Q: What does PET-MAD-S 1.6 (machine-learned potential) give for ordered ZnSe0.5Te0.5 in No. 160 (-2% biaxial strain in the (0001) plane)?
A: The volume per atom is 25 Å³ per atom.

Task: estimate the rev-vdW-DF2 result for WMo2VS8 in Imm2 (-1.2% biaxial strain in the (010) plane).
Answer: volume per atom 17 Å³ per atom

Q: What does PET-OMAD-S (machine-learned potential) give for ordered NbAs0.25P0.75 in No. 5 (+2% uniaxial strain along [010])?
A: The volume per atom is 16 Å³ per atom.

Q: What does SevenNet-0 (machine-learned potential) give for Cr2FeCoO6 in No. 146 (-1% biaxial strain in the (11-20) plane)?
A: The volume per atom is 10 Å³ per atom.

Task: estimate the SevenNet-l3i5 (machine-learned potential) result for SnSi3 in Fmm2 (+0.75% biaxial strain in the (010) plane).
Answer: volume per atom 25 Å³ per atom

Task: estimate the DFT (PBE) result for LaScTa2O8 in No. 82.
Answer: volume per atom 13 Å³ per atom

Q: What does r2SCAN meta-GGA give for B6Sb in No. 166?
A: The volume per atom is 10 Å³ per atom.

Q: What does r2SCAN meta-GGA give for ordered Si1.5Ge0.5C in No. 44 (-1% biaxial strain in the (001) plane)?
A: The volume per atom is 13 Å³ per atom.

Task: estimate the rSCAN result for ordered Hf0.5Zr0.5Se2 in No. 119.
Answer: volume per atom 27 Å³ per atom

Task: estimate the PET-MAD-S 1.6+D3(BJ) (machine-learned potential) result for ordered SnS1.25Se0.75 in No. 156 (-1.5% biaxial strain in the (0001) plane).
Answer: volume per atom 24 Å³ per atom

Task: estimate the MACE-MPA-0 (machine-learned potential) result for CrTiCN in No. 8 (+2.4% biaxial strain in the (001) plane).
Answer: volume per atom 9 Å³ per atom

Task: estimate the DFT (PBE) result for ordered Mg0.25Cd0.25Zn0.5Te in No. 8.
Answer: volume per atom 32 Å³ per atom

Task: estimate the MACE-MPA-0 (machine-learned potential) result for Ti3Co3GeSi2 in No. 189 (+0.8% biaxial strain in the (0001) plane).
Answer: volume per atom 13 Å³ per atom

Q: What does DFT (PBEsol) give for La6ZnAlC2 in No. 123?
A: The volume per atom is 27 Å³ per atom.

Task: estimate the DFT (PBE) result for Ta4TiNbC2N4 in No. 156.
Answer: volume per atom 11 Å³ per atom

Q: What does DFT (PBEsol) give for cubic SrNbO3?
A: The volume per atom is 13 Å³ per atom.
In the lab, SrNbO3 (Pnma) shows a volume of 13.07 Å³/atom (diffraction).

Task: estimate the DFT (PBE) result for MoZn3 in No. 221.
Answer: volume per atom 14 Å³ per atom

Q: What does LAK give for wurtzite BP in P63mc?
A: The volume per atom is 12 Å³ per atom.
Experiment gives BP (F-43m) a volume of 11.77 Å³/atom (diffraction).

Task: estimate the DFT (PBEsol) result for carborundum (SiC) in No. 166.
Answer: volume per atom 11 Å³ per atom
Measurements on SiC (R3m) find a volume of 10.33 Å³/atom (diffraction).

Task: estimate the PET-OMat-S (machine-learned potential) result for MnFePt6 in No. 225 (remark: not the ground state).
Answer: volume per atom 15 Å³ per atom

Task: estimate the DFT (PBE) result for ditantalum pentoxide (Ta2O5) in No. 65 (+1.5% uniaxial strain along [001]).
Answer: volume per atom 14 Å³ per atom
As measured, unstrained Ta2O5 (Pmmm) has a volume of 12.73 Å³/atom (diffraction).

Task: estimate the PET-OMat-S (machine-learned potential) result for ZrPt2NiSi4 in No. 6.
Answer: volume per atom 16 Å³ per atom

Task: estimate the PET-MAD-S 1.6 (machine-learned potential) result for hafnium monosilicide (HfSi) in No. 65 (remark: doubtful: it relaxed to a cell whose proportions differ from the given one's by over 8%).
Answer: volume per atom 18 Å³ per atom
As measured, HfSi (Pnma) has a volume of 16.97 Å³/atom (diffraction).

Task: estimate the PET-OMat-S (machine-learned potential) result for Ba2Pt5Pd5 in Cmmm (-0.75% biaxial strain in the (001) plane).
Answer: volume per atom 20 Å³ per atom

Task: estimate the PET-OMat-S (machine-learned potential) result for ordered W0.25Mo0.75N in No. 156 (-1.6% biaxial strain in the (0001) plane).
Answer: volume per atom 10 Å³ per atom

Q: What does PET-MAD-S 1.6 (machine-learned potential) give for ordered PbTi0.5Hf0.5O3 in No. 123 (at 2 GPa)?
A: The volume per atom is 13 Å³ per atom.

Q: What does DFT (PBE) give for PtPd3Si4 in P4mm?
A: The volume per atom is 15 Å³ per atom.

Task: estimate the PBE+U result for double perovskite Sr2MnMoO6 in No. 14.
Answer: volume per atom 13 Å³ per atom
As measured, it has a volume of 12.81 Å³/atom (diffraction).

Q: What does DFT (PBE) give for MnZnS2 in No. 8?
A: The volume per atom is 21 Å³ per atom.

Task: estimate the DFT (PBE) result for ordered Sn0.25Ge0.75Te in No. 166 (+2.4% biaxial strain in the (10-10) plane).
Answer: volume per atom 30 Å³ per atom

Q: What does MEAM (force field) give for FeCo3 in No. 123 (-1% biaxial strain in the (001) plane)?
A: The volume per atom is 11 Å³ per atom.

Task: estimate the DFT (PBEsol) result for rutile ruthenia (-1% uniaxial strain along [001]).
Answer: volume per atom 10 Å³ per atom
As measured, unstrained RuO2 (P42/mnm) has a volume of 10.45 Å³/atom (diffraction).